Calculated properties

orthorhombic PdAuAgIn (Pmmm, orthorhombic) was studied in TPSS, where its volume equals 17.4 Å³ per atom.

Within r2SCAN+D3(BJ)-ATM, scheelite-type LuVO4 (I41/a) is found to have a volume of 11.2 Å³ per atom. As measured, LuVO4 (I41/amd) has a volume of 12.80 Å³/atom (298 K, diffraction).